DFT results

We ran PET-MAD-S 1.6 (machine-learned potential) on WMoN2 [P6_3/mmc] (ε_biax = +0.8% in the (0001) plane) and found that its atomic volume is 10.1 A^3/atom.
We ran PET-OMat-S (machine-learned potential) on RuCoPdSi6 [Imm2] and found that its atomic volume is 14.5 A^3/atom.
We ran PBEsol on MoRe6Co [P-6m2] (ε_biax = +2% in the (11-20) plane) and found that its atomic volume is 14.5 A^3/atom.
We ran r²SCAN on ScBiO4 [I-4] and found that its atomic volume is 26.7 A^3/atom.
When HfZr5N6 [C2/m] (+1.5% uniaxial strain along [001]) is calculated with PBE, the atomic volume is 12.1 A^3/atom.
As measured, Rh (Fm-3m) has a volume of 13.75 Å³/atom (diffraction). When Rh [Fm-3m] is calculated with SevenNet-0 (machine-learned potential), the atomic volume is 14.3 A^3/atom.
When HgCdSTe [P3m1] (-0.75% [11-20] uniaxial strain) is calculated with PBEsol, the atomic volume is 29.5 A^3/atom.
We ran r²SCAN on MnFePtNi [Pmm2] and found that its atomic volume is 13.2 A^3/atom.